We ran GGA-PBE on WVC2 (Pmm2) (-0.75% biaxial strain in the (100) plane) and found that its average DOS within approximately ±0.2 eV of the Fermi level is 0.735 states/eV per atom, its mean magnitude of the group velocity on the Fermi surface is 2.994 10⁵ m/s, its E(ε) − E(0) is 2.467 meV atom⁻¹ and its average in-plane stress (tensile positive) is -5.217 GPa.
We ran PET-MAD-S 1.6 (machine-learned potential) on GeSb2Te4 (I-4m2) and found that its average volume per atom is 31.8 Å³ per atom.
We ran GGA-PBEsol on trigonal Pt₂Ni₃Ge₂Si₃ (P3m1, no. 156) and found that its unit cell dimension a is 3.659 Å, its cell length c is 12.95 Å, its density ρ is 8.800 g/cc and its mean NN distance is 2.386 Å.
When tetragonal ordered Ba₀.₅Sr₀.₅HfO₃ (P4/mmm, no. 123) ([110] axis strained uniaxially by +2%) is calculated with RPBE, the me* is 0.50 mₑ.
We ran PBE+D3(BJ)-ATM on tetragonal SiC (I4̄m2, no. 119) (biaxial ε∥ = -2%, (001) plane) and found that its average DOS within approximately ±0.2 eV of the Fermi level is 0.172 states/eV per atom and its average in-plane stress (tensile positive) is -5.814 GPa.
When monoclinic SnSi₅Ge₆ (Cm, no. 8) ([010] axis strained uniaxially by +1%) is calculated with MACE-MPA-0 (machine-learned potential), the E(ε) − E(0) is 0.646 meV atom⁻¹ and the uniaxial tensile stress (negative in compression) is 0.911 GPa.
When orthorhombic KYIn₂Sb₂ (Pmm2, no. 25) (under an applied pressure of 3 GPa) is calculated with GGA-PBE, the average volume per atom is 27.5 Å³ per atom.
When Pt (Fm-3m) is measured, the volume is 15.09 Å³/atom (diffraction). When Pt is calculated with LAK, the average volume per atom is 16.1 Å³ per atom.
As measured, NaNiO2 (C2/m) has an ordered moment of 1 μB (monoclinic Jahn-Teller distorted layered structure, powder, for Ni, neutron diffraction). We ran LDA on O'3-NaNiO₂ (C2/m, no. 12) and found that its average DOS within approximately ±0.2 eV of the Fermi level is 0.312 states/eV per atom, its mean magnitude of the group velocity on the Fermi surface is 1.384 10⁵ m/s, its spin polarization near the Fermi level is 73.01 % and its highest spin moment of any atom is 0.694 μB.
We ran GGA-PBEsol on Ru2Co5Ni (P4/mmm) and found that its net magnetic moment μ is 0.78 μB/atom.
We ran HSE06@PBE on trigonal LaYO₃ (P3m1, no. 156) (under an applied pressure of 20 GPa) and found that its theoretical direct band gap is 6.112 eV.
In experiments on MnS2 (pyrite, Pa-3), the ordered moment is 5 μB (for Mn). When cubic MnS₂ (Pa3̄, no. 205) (ferromagnetic configuration) is calculated with HSE, the highest spin moment of any atom is 1.128 μB.
In the lab, GaN (F-43m) at ambient pressure shows a band gap of 3.28 eV. We ran B3LYP on zinc-blende GaN (under an applied pressure of 3 GPa) and found that its theoretical bandgap energy is 3.32 eV.
When Mo6PtAl (Pm-3) (-2% uniaxial strain along [001]) is calculated with EAM (force field), the average volume per atom is 16.1 Å³ per atom.
When a sheet of FeCoTe2 (+1.5% biaxial strain in its plane) is calculated with r²SCAN (remark: doubtful), the work function is 4.07 eV.
When trigonal ordered ReS₁.₂₅Se₀.₂₅Te₀.₅ (P3m1, no. 156) (under an applied pressure of 2 GPa) is calculated with LDA (remark: doubtful), the highest spin moment of any atom is 0.004 μB.